{"formula": "cubic AuGeSb", "sg": "F4̄3m", "case": "under uniaxial strain of +2% in the [110] direction", "xc": "WC", "calculated electronic band gap [eV]": 0.00}
{"formula": "h-Fe₃O₄", "sg": "Cmcm", "xc": "GGA-PBEsol", "remark": "not the ground state", "calculated electronic band gap [eV]": 0.00}
{"formula": "tetragonal FeV", "sg": "P4/nmm", "xc": "MS2", "remark": "doubtful", "calculated electronic band gap [eV]": 0.00}
{"formula": "monoclinic VTa₂TiS₈", "sg": "P2/m", "case": "cell parameters taken from HfTa₂VS₈", "xc": "HSE03", "calculated electronic band gap [eV]": 0.00}
{"formula": "PtSn₂S₆", "case": "two-dimensional structure", "xc": "HSE06 hybrid DFT", "calculated electronic band gap [eV]": 2.43}
{"formula": "Ba5BiSbO2", "sg": "Cm", "xc": "PBE0", "calculated electronic band gap [eV]": 2.18}
{"formula": "rhombohedral CdS", "sg": "R3m", "observed": "CdS (phase not stated): band gap = 2.4 eV (bulk macrocrystals)", "xc": "HSE06 hybrid DFT", "calculated electronic band gap [eV]": 2.20}
{"formula": "monoclinic ZnLi₂SiS₂Te₂", "sg": "C2", "xc": "HSE06 hybrid DFT", "calculated electronic band gap [eV]": 2.73}
{"formula": "Co2WGe3", "sg": "P-4m2", "case": "on the lattice of Co2WSi3", "xc": "SCAN", "calculated electronic band gap [eV]": 0.00}
{"formula": "hexagonal FePd₃", "sg": "P6₃/mmc", "observed": "FePd3 (Pm-3m): band gap = 0 eV (a metal, no gap)", "xc": "PBEsol+SOC", "calculated electronic band gap [eV]": 0.00}
{"formula": "trigonal Al₃Y₉SO₂", "sg": "P3̄m1", "case": "under uniaxial strain of -0.75% in the [0001] direction", "xc": "HSE06 hybrid DFT", "calculated electronic band gap [eV]": 0.00}
{"formula": "orthorhombic Zn₃Pt₃Sc₂Zr", "sg": "Amm2", "xc": "HSE12", "calculated electronic band gap [eV]": 0.00}
{"formula": "orthorhombic Ni₂Pt₂CoRu₃", "sg": "Pmmm", "xc": "TM", "calculated electronic band gap [eV]": 0.00}
{"formula": "tetragonal NiFeCe₂N", "sg": "P4/mmm", "xc": "GGA-PBEsol", "calculated electronic band gap [eV]": 0.00}
{"formula": "triclinic C₈H₅FN₄", "sg": "P1̄", "case": "at p = 3 GPa", "xc": "HSE06+D3(BJ)", "calculated electronic band gap [eV]": 3.39}
{"formula": "Ta4V3", "sg": "P6/mmm", "xc": "GGA-PBEsol", "calculated electronic band gap [eV]": 0.00}
{"formula": "orthorhombic Ir₃B₂", "sg": "Imma", "case": "under uniaxial strain of -1.5% in the [001] direction", "xc": "GGA-PBEsol", "calculated electronic band gap [eV]": 0.00}
{"formula": "monoclinic SiSbTe₃", "sg": "Cm", "case": "Cm configuration, 63% heteroatomic pairs", "observed": "SiSbTe3 (R-3): band gap = 0.6 eV (powder, optical absorption edge)", "xc": "vdW-DF-cx", "calculated electronic band gap [eV]": 0.00}
{"formula": "tetragonal Cu₂RuAl₂", "sg": "I4/mmm", "xc": "GGA-PBEsol", "calculated electronic band gap [eV]": 0.00}
{"formula": "triclinic Sn₂Te₃", "sg": "P1", "xc": "HSE06 hybrid DFT", "calculated electronic band gap [eV]": 0.62}
{"formula": "trigonal Pt₂SnS₂Se₄", "sg": "P3m1", "case": "under uniaxial strain of -0.75% in the [0001] direction", "xc": "r²SCAN+D3(BJ)", "calculated electronic band gap [eV]": 0.00}
{"formula": "monoclinic Ga₄STe₅", "sg": "C2/m", "xc": "HSE06 hybrid DFT", "calculated electronic band gap [eV]": 0.00}
{"formula": "tetragonal MnMgSe₂", "sg": "P4̄m2", "case": "at p = 1.5 GPa", "xc": "TPSSh", "calculated electronic band gap [eV]": 1.95}
{"formula": "CrFeIr2", "sg": "Pmmm", "xc": "TM", "remark": "doubtful", "calculated electronic band gap [eV]": 0.00}
{"formula": "trigonal W₃TaS₅Te₃", "sg": "P3m1", "case": "-0.75% (0001) biaxial strain", "xc": "HSE06+D3(BJ)", "calculated electronic band gap [eV]": 0.00}
{"formula": "Mg4Sn3GeAs8", "sg": "P1", "case": "+1% uniaxial strain along [001]", "xc": "vdW-DF-cx", "calculated electronic band gap [eV]": 0.64}
{"formula": "trigonal MoSn₃Se₂Te₆", "sg": "P3m1", "xc": "HSE12", "calculated electronic band gap [eV]": 0.00}
{"formula": "tetragonal AuCuRb₂Cl₂Br₄", "sg": "I4/mmm", "case": "at p = 1.5 GPa", "xc": "PBE0", "remark": "doubtful", "calculated electronic band gap [eV]": 1.51}
{"formula": "trigonal In₃BN₂P₂", "sg": "P3m1", "xc": "HSE06 hybrid DFT", "calculated electronic band gap [eV]": 0.00}
{"formula": "trigonal MoVSnS₆", "sg": "P3m1", "case": "at p = 4 GPa", "xc": "HSE06 hybrid DFT", "calculated electronic band gap [eV]": 0.00}
{"formula": "tetragonal Ir₈Ge", "sg": "I4/mmm", "xc": "DFT-LDA", "calculated electronic band gap [eV]": 0.00}
{"formula": "β-BaB₂O₄", "case": "under uniaxial strain of +2% in the [0001] direction", "observed": "unstrained BaB2O4 (β, R3c): band gap = 6.2 eV", "xc": "M11", "calculated electronic band gap [eV]": 11.60}